LDA against the same mixture relaxed again gives LiYTe5 (space group Cmcm) (compare: mixture) an energy in LDA above the mixture of its competing phases of 73 meV per atom.

HSE06 gives Cu2ScInO4 (space group P-3m1) a volume of 13.2 Å³/atom.

r2SCAN gives BaSc4Ir3Cu (space group P4/nmm) a density of 8.36 g/cm³, a cohesive energy of 5.56 eV/atom and a states at Fermi level of 0.529 per eV per atom.

HSE06 predicts that YCuTe2 (space group P-3m1) has a theoretical band gap of 1.53 eV. When YCuTe2 (low-temperature trigonal, P-3m1) is measured, the band gap is 0.6 eV (ceramic).

HSE06 predicts that Mg2Au3TaO6 (space group C2/m) has a theoretical band gap of 1.94 eV.

r2SCAN gives NaPt4CdB2 (space group I-42m) a density of 10.42 g/cm³, an energy above competing phases of 79 meV/atom, a cohesive energy of 5.02 eV/atom and a states at Fermi level of 0.22 per eV per atom.

r2SCAN predicts that the Nb5NiGe3 (11-22) surface (space group P63/mcm) has a work function of 4.25 eV.

r2SCAN+rVV10 predicts that cubic tetraarsenic hexoxide has a bulk modulus of 15 GPa. Measurements on it find a bulk modulus of 7 GPa (synchrotron powder XRD equation of state).